As measured, unstrained SiO2 (P3121) has a volume of 12.56 Å³/atom (diffraction). At the Vashishta (force field) level, alpha-quartz silica ((0001)-plane biaxial strain: +1%) shows a mean atomic volume of 12.8 Å^3/atom.